First-principles data

Ag2Te2Zn (P42/nmc, tetragonal) by r2SCAN => net spin moment 0.00 μB per atom
IrW (Cmcm, orthorhombic) by PBE => bulk elastic modulus 318 GPa
BaNaO4V (P3m1, trigonal) by r2SCAN => E_f -2.82 eV atom⁻¹
B2O6SrTi (R-3, rhombohedral) by HSE06 => theoretical minimum direct energy gap 4.96 eV
GeMgNiO4 (Imma, orthorhombic) by r2SCAN+U => largest atomic magnetic moment 1.67 μB, magnetic polarization J 0.00 T, lowest energy among non-FM spin configurations, referenced to FM -98 meV per magnetic atom
CaPbZn (P63/mmc, hexagonal) by r2SCAN => average volume per atom 26.1 Å³ per atom
CrO3Sm (R-3c, rhombohedral) by PBE => average volume per atom 11.4 Å³ per atom; vs lab value: CrO3Sm (Pm-3m): volume = 11.50 Å³/atom (diffraction)
Cs2O12Pt3Te2 (P-1, triclinic) by HSE06 => theoretical energy gap 2.88 eV